formula; space group; system; expt.; functional; result
ferroelectric orthorhombic ZrO2; -; -; "a = 5.26, b = 5.068, c = 5.077 Å (diffraction, on the paper's own axes); ZrO2 (monoclinic, P21/c): density 5.83 g/cm³ (theoretical (fully dense))"; DFT (PBE); "density 5.929 g cm⁻³; average distance from each atom to its closest neighbor 2.070 Å; unit-cell parameter a 5.309 Å; b lattice parameter 5.085 Å; c-axis length 5.114 Å; minimum pair distance r_min around Zr sites 2.040 Å"
CuCoNi; I4mm; -; -; DFT (PBEsol); "density 9.366 g cm⁻³; average distance from each atom to its closest neighbor 2.427 Å; unit-cell parameter a 2.464 Å; c-axis length 10.58 Å; average Cu-site bond length (14 nearest neighbors) 2.638 Å"
CdZnGa4O8; F-43m; -; -; DFT (PBEsol); "density 6.316 g cm⁻³; average distance from each atom to its closest neighbor 2.005 Å; unit-cell parameter a 8.504 Å; average Ga-site bond length (6 nearest neighbors) 2.008 Å"
Ga2AlSb3; Cm; -; -; DFT (PBEsol); "density 5.101 g cm⁻³; average distance from each atom to its closest neighbor 2.651 Å; unit-cell parameter a 18.88 Å; b lattice parameter 4.341 Å; c-axis length 8.679 Å; conventional-cell β 103.3 °"
cubic Na3SbSe4; -; -; a = 7.48 Å (powder XRD); DFT (PBEsol); "density 4.146 g cm⁻³; average distance from each atom to its closest neighbor 2.707 Å; unit-cell parameter a 7.404 Å; average Sb-site bond length (4 nearest neighbors) 2.505 Å"
B6AlP7; R3m; -; -; DFT (PBE); "density 2.862 g cm⁻³; average distance from each atom to its closest neighbor 1.993 Å; unit-cell parameter a 3.275 Å; c-axis length 57.85 Å; average B-site bond length (4 nearest neighbors) 1.991 Å"
Ti3TaSi4; Pmmm; -; -; DFT (PBEsol); "density 6.259 g cm⁻³; average distance from each atom to its closest neighbor 2.586 Å; unit-cell parameter a 3.558 Å; b lattice parameter 4.313 Å; c-axis length 7.554 Å; average Ta-site bond length (12 nearest neighbors) 2.763 Å"
Pb2ZrTiO6; P4mm; at 2.5 GPa; -; r2SCAN meta-GGA; "density 8.063 g cm⁻³; average distance from each atom to its closest neighbor 2.069 Å; minimum pair distance r_min around Pb sites 2.505 Å"
ScAl3N4; Pm-3m; +3% uniaxial strain along [110]; -; DFT (PBEsol); "density 4.032 g cm⁻³; average distance from each atom to its closest neighbor 2.072 Å; shortest Al–neighbor distance in the first coordination shell 2.072 Å; d_max from Al to its first coordination shell 2.127 Å; strain averaged over the two transverse directions -0.475 %"
Zn2HgS2Se; Cm; -; -; DFT-LDA; "density 6.155 g cm⁻³; average distance from each atom to its closest neighbor 2.345 Å; unit-cell parameter a 12.97 Å; b lattice parameter 3.906 Å; c-axis length 5.584 Å; conventional-cell β 115.2 °"
Au8TeS3Se4; P3m1; -; -; r2SCAN+D3(BJ); "density 9.181 g cm⁻³; average distance from each atom to its closest neighbor 2.460 Å; unit-cell parameter a 4.287 Å; c-axis length 24.04 Å; average Au-site bond length (4 nearest neighbors) 2.572 Å"
In2AlSb3; P3m1; -; -; DFT (PBEsol); "density 5.277 g cm⁻³; average distance from each atom to its closest neighbor 2.745 Å; unit-cell parameter a 4.504 Å; c-axis length 22.28 Å; average Sb-site bond length (4 nearest neighbors) 2.768 Å"
B2 YRh; Pm-3m; -; a = 3.407 Å (B2 (CsCl type), superlattice lines not detected); DFT (PBEsol); "density 8.200 g cm⁻³; average distance from each atom to its closest neighbor 2.933 Å; unit-cell parameter a 3.387 Å; average Rh-site bond length (8 nearest neighbors) 2.933 Å"
ilmenite-type ZnTiO3; R-3; -; density 5.16 g/cm³, a = 5.077, c = 13.92 Å (ecandrewsite (ilmenite type), powder); DFT (PBEsol); "density 5.218 g cm⁻³; average distance from each atom to its closest neighbor 1.902 Å; unit-cell parameter a 5.068 Å; c-axis length 13.84 Å; average Zn-site bond length (6 nearest neighbors) 2.120 Å"
wurtzite ZnS; P63mc; -; density 4.09 g/cm³ (wurtzite 2H, X-ray density), a = 3.822, c = 6.259 Å (hexagonal); DFT (PBE); "density 3.999 g cm⁻³; average distance from each atom to its closest neighbor 2.359 Å; unit-cell parameter a 3.848 Å; c-axis length 6.311 Å; average S-site bond length (4 nearest neighbors) 2.360 Å"
Fe3Cu5; Pmm2; -; -; DFT (PBE); "density 8.381 g cm⁻³; average distance from each atom to its closest neighbor 2.536 Å; unit-cell parameter a 2.538 Å; b lattice parameter 7.242 Å; c-axis length 5.230 Å; average Cu-site bond length (12 nearest neighbors) 2.573 Å"